With mBJ, we obtain for NaSTl (P3m1, #156) (remark: doubtful) a CBM effective mass of 0.61 m0. Calculations on Hf2MnRu (Fm-3m) (on the lattice of Ta2MnRu) with DFT (LDA) yield a density of states N(E) averaged over approximately E_F ± 0.2 eV of 0.809 states/eV per atom, an average v_F of 4.033 10⁵ m/s and a maximum site-projected spin moment of 0.001 Bohr magnetons. Calculations on CaScCu2Pb2 (P-3m1) (+0.5% biaxial strain in the (0001) plane) with DFT (r2SCAN) yield an average volume per atom of 22.3 Å³/atom. With DFT (LDA), we obtain for La3P3Se2Sr3Te (Cm, #8) a harmonic mean of the directional hole effective masses of 0.591 m0. Calculations on ordered Ta1.5Nb0.5Ru3 (Amm2, #38) with DFT-PBEsol yield a K_0 of 255 GPa. With hybrid DFT (HSE06), we obtain for Si2Ge3C (Imm2) (+1.5% shear strain between [010] and [100]) (remark: doubtful) a theoretical direct band gap of 0.638 eV. Calculations on ordered HgBr1.5I0.5 (Cm, #8) (under 0.5 GPa) with BEEF-vdW yield a lowest zone-center optical phonon frequency (negative if imaginary) of 13.92 cm⁻¹. With DFT (r2SCAN), we obtain for Al4As4GaP (Imm2, #44) (under 6 GPa) an average volume per atom of 20.9 Å³/atom. Calculations on SbSc2Sn (R-3m, #166) (constrained to the Sc2SnAs lattice) with HISS yield a density of states N(E) averaged over approximately E_F ± 0.2 eV of 0.266 states/eV per atom and an average v_F of 7.842 10⁵ m/s. With hybrid DFT (HSE06), we obtain for CCuLa2Pt (P4/mmm, #123) a ΔH_f of -0.42 eV atom⁻¹. Calculations on CuMo2O8Y (P-1, #2) with evGW0@r2SCAN yield a theoretical bandgap of 1.72 eV. Calculations on BaMg5P4 (P-3m1) (+2.25% uniaxial strain along [1-100], other dimensions held) with DFT-PBEsol yield a low-frequency dielectric constant of 21.0. With hybrid DFT (HSE06), we obtain for Cd3In2O6 (R3m, #160) a theoretical direct band gap of 1.401 eV. Calculations on Co4Hf3V (Im-3m, #229) with WC (remark: doubtful: it includes the strain energy of another functional's geometry) yield a ΔH_mix relative to CoV (Pm-3m) and CoHf (Pm-3m) of 42.52 meV per atom. With TM, we obtain for NbSi4Ti (Amm2, #38) a theoretical bandgap of 0.00 eV. With hybrid DFT (HSE06), we obtain for wurtzite MgTe (P63mc) (+1.5% biaxial strain in the (0001) plane, other dimensions held) (remark: without LO-TO splitting) a highest Γ-point phonon frequency of 254 cm⁻¹. Calculations on Mg2Ni4AsP3 (Amm2) (+3.6% shear strain between [100] and [001]) with DFT (r2SCAN) yield a mean nearest-neighbour distance of 2.354 Å, a d_min(As–first shell) of 2.319 Å and a distance from arsenic to the furthest atom in its first coordination sphere of 2.368 Å. With DFT-PBEsol, we obtain for CdHg3MgS5 (R3m, #160) (biaxial ε_∥ = -1.5%, (10-10) plane) a lowest zone-center optical phonon frequency (negative if imaginary) of 18.49 cm⁻¹. Calculations on SeSn2Te3Zn2 (R3m, #160) with DFT (LDA) (remark: doubtful: it includes the strain energy of another functional's geometry) yield a ΔH_f of -0.17 eV atom⁻¹. Calculations on BaIn4O8Sr (Pm, #6) with DFT (LDA) (remark: doubtful: it includes the strain energy of another functional's geometry) yield a ΔH_mix relative to BaIn2O4 (P21/m) and SrIn2O4 (P21/m) of 7.197 meV per atom. Calculations on AuCsF4Rb2 (Imm2, #44) with PET-MAD-S 1.6 (machine-learned potential) yield an average volume per atom of 22.0 Å³/atom. Calculations on AlInLa2O6 (P2_1/c, #14) with MACE-MPA-0+D3(BJ) (machine-learned potential) yield an average volume per atom of 12.5 Å³/atom. Calculations on CuGaIrPd (F-43m, #216) with DFT-PBEsol (remark: without LO-TO splitting) yield a highest Γ-point phonon frequency of 217 cm⁻¹. With PET-OMAD-S (machine-learned potential), we obtain for BaGa4Pt3 (P4/mmm, #123) (remark: without LO-TO splitting) a highest Γ-point phonon frequency of 189 cm⁻¹. Calculations on Al2BGaP4 (R3m, #160) (biaxial ε_∥ = +2.4%, (0001) plane) with PET-OMat-S (machine-learned potential) yield a strain energy of 12.17 meV per atom and a direction-averaged in-plane stress σ_ip (positive for tension) of 4.204 GPa. With DFT-PBEsol, we obtain for stishovite (O2Si) a Hill-averaged shear modulus G_H of 211.2 GPa, an isotropic Young's modulus in the Voigt–Reuss–Hill (VRH) scheme of 511.2 GPa, an elastic constant C11 of 424.4 GPa, an elastic constant C12 of 200.3 GPa, an elastic constant C13 of 184.4 GPa and an elastic constant C33 of 716.3 GPa. Measurements on it find a shear modulus of 220.3 GPa (single crystal, Hill average of measured single-crystal constants), a Young's modulus of 536.2 GPa (stishovite), a C11 of 466 GPa (stishovite, Brillouin scattering), a C12 of 211 GPa (stishovite (rutile structure), 298 K), a C13 of 203 GPa (stishovite (rutile structure), 298 K) and a C33 of 776 GPa (stishovite (rutile structure), 298 K). Calculations on Al6NP5 (P3m1, #156) with DFT-PBEsol yield a K_0 of 94 GPa. Calculations on ordered PbSe0.5S0.5 (P4mm, #99) with hybrid DFT (HSE06) yield a theoretical bandgap of 0.65 eV. Experiment gives PbSe0.5S0.5 (alloy, Fm-3m) a band gap of 0.33 eV (300 K). With DFT-PBEsol, we obtain for ordered Mo0.5W1.5Ta (P2/m, #10) a lowest zone-center optical phonon frequency (negative if imaginary) of 108.4 cm⁻¹, a λ_e-ph of 0.211 and a mean free path l_e of conduction electrons at room temperature of 20.32 nm. With DFT (r2SCAN), we obtain for O3Sr (Aea2, #41) a distance from oxygen to the furthest atom in its first coordination sphere of 1.450 Å. With DFT (r2SCAN), we obtain for IrSnTe4 (C2/m, #12) (+1.5% uniaxial deformation along [001]) a cell length a of 13.31 Å, a unit-cell edge length b of 4.078 Å, a lattice parameter c of 7.343 Å, a ρ_calc of 7.908 g/cm^3, a mean nearest-neighbour distance of 2.728 Å and a d_min(Sn–first shell) of 2.958 Å. With hybrid DFT (HSE06), we obtain for Ti2W3 (R-3m) (+3% biaxial strain in the (0001) plane) a lowest zone-center optical phonon frequency (negative if imaginary) of 139.3 cm⁻¹.